Calculated properties

| compound | symmetry | system | experiment | functional | volume [Å3/atom] |
|---|---|---|---|---|---|
| Zn₃P₂O₈ | P1̄ | -0.75% axial strain in the [010] direction | unstrained Zn3P2O8 (C2/c): volume = 12.80 Å³/atom (diffraction) | HSE06 hybrid DFT | 11.4 |